DFT results

compound	space group	system	measured	functional	result
rock-salt lead monotelluride	-	+2.4% (111) biaxial strain	unstrained PbTe (rocksalt, Fm-3m): smallest direct gap = 0.32 eV (300 K, direct)	GW (G0W0 from PBE)	computed E_g^dir 0.865 eV
Cd2PbGeAs4	I-4	-	-	PET-OMat-S (machine-learned potential)	average volume per atom 29 A^3/atom
TiWAl6	C2/m, #12	-	-	PBE	computed bandgap energy 0.0 eV
HfSnSe4	P2/m	-	-	LDA	electronic density of states near the Fermi level (within about 0.2 eV) 0.248 states/eV per atom
trigonal tellurium	P3221, #154	-	volume = 33.99 Å³/atom (diffraction)	PBE+D3(BJ)	average volume per atom 33 A^3/atom
ScInAlN3	Imm2, #44	under uniaxial strain of +0.8% in the [001] direction	-	PBEsol	computed bandgap energy 1.8 eV
orthorhombic strontium tin oxide	Pnma, #62	-	-	PBE	m_e* 0.40 m₀
MgZr2O5	Cmcm, #63	-	-	PBE+D2	m_e* 1.50 m₀